crystal & symmetry & system & functional & remark & result & lab value \\
\hline
Th$_2$N$_2$Te & I4/mmm & - & HSE06 & - & calculated band gap 2.34 eV & - \\
Ag(100)/MgO/NiO/NiO heterostructure at −2% strain & - & - & VASP (PBE+U) & - & electronic work function φ 3.59 eV; ordering energy E$_{ord}$ 56.9 meV; work per unit area to separate the interface into two free surfaces 0.318 J/m² & - \\
příbramite (copper antimony diselenide) & Pnma & - & r²SCAN & - & cell volume per atom 24.4 Å³ per atom & - \\
GaCsF$_4$ & P4/mmm & - & r²SCAN & - & net magnetization 0.00 μB/atom & - \\
GaAs with Ge impurities at 10^17.9 cm⁻³, grown at 1000 °C under conditions corresponding to 0 on a scale from anion-poor (0) to anion-rich (1) & - & - & HSE (33% exact exchange) defect energies in mass action & in holes, at the solubility limit & log10 doping limit (cm⁻³) 19.82 & - \\
K$_2$H$_2$TeO$_5$ & P-1 & - & r²SCAN & - & calculated band gap 3.42 eV & - \\
perovskite-type Rh$_3$LaB(1 0 0) surface & - & - & r²SCAN+rVV10 & - & E$_{surf}$ 2.22 J/m² & - \\
BeTl$_2$Se$_2$ & Ibam & - & HSE06+D3 & - & E$_f$ -0.51 eV per atom & - \\
zirconium chloride (ZrCl$_4$) & Pca2$_1$ & - & r²SCAN+rVV10 & - & E$_f$ -2.16 eV per atom & ZrCl4 (P2/c): formation enthalpy -982 kJ/mol (298 K) \\
Si: silicon with 1 C and 2 N added, and 1 Si removed, structure 63ed24 & - & - & our DFT code (PBEsol) & - & energy relative to the initial configuration 1.61 eV & - \\
sodium yttrium chloride (Na$_3$YCl$_6$) & R-3 & - & r²SCAN+rVV10 & - & calculated E$_g$^dir 5.86 eV & - \\
MgRb$_2$O$_2$ & Ibam & - & r²SCAN & - & E$_f$ -1.83 eV per atom & - \\
zirconyl sulphate (ZrO(SO$_4$)) & C2/c & - & r²SCAN & - & mass density 3.49 g/cm^3; ΔE vs. competing phases 45 meV per atom; cohesive energy 5.63 eV per atom & - \\
RhY & Cmcm & - & PBE & - & E$_f$ -0.78 eV per atom & RhY (Pm-3m): formation enthalpy -0.789 eV/atom (298 K, high temperature calorimetry) \\
YTlO$_2$Br$_2$ & Pmmn & - & r²SCAN+rVV10 & - & mass density 5.74 g/cm^3; ΔE vs. competing phases 84 meV per atom; cohesive energy 4.48 eV per atom & - \\
ZrCu$_2$Br$_6$ & C2 & - & r²SCAN+rVV10 & - & cell volume per atom 26.5 Å³ per atom & - \\
HO-Si-O-Si(O)(O)-OH dimer structure at a strain of +0.5% & - & - & VASP (PBE, initial state) & - & O 1s BE shift -0.57 eV; Si 2p chemical shift for the right-hand atom 1.86 eV & - \\
Mg$_2$CaF$_6$ & Pnma & ion: Mn2+ & a hybrid's calculation of manganese's light (HSE06 ΔSCF on r²SCAN+U's structure, scaled to measurement) & - & Mn²⁺ emission energy 2.53 eV & - \\
CsBe2BS4 & Ima2 & (100) surface & r²SCAN+rVV10 & - & E$_{surf}$ 0.37 J/m² & - \\
BaRu2P2 & I4/mmm & - & r²SCAN & - & cell volume per atom 19.9 Å³ per atom & - \\
Cs2NaBiCl6 & Fm-3m & - & vdW-DF3-opt2 & - & E$_f$ -1.81 eV per atom & - \\
C54-titanium disilicide & - & - & r²SCAN & - & E$_f$ -0.52 eV per atom & formation enthalpy -170.9 kJ/mol (powder, high-temperature calorimetry) \\
Pb$_2$Y$_3$Ba & P4/nmm & - & PBE & - & mass density 6.63 g/cm^3; ΔE vs. competing phases 75 meV per atom; cohesive energy 3.85 eV per atom; Fermi-level density of states 1.01 per eV per atom & - \\
3R-indium zinc sulfide & - & compare: structure & RPBE against the same structure & - & RPBE energy above the lower-energy polymorph in the attempt's report 18 meV per atom & - \\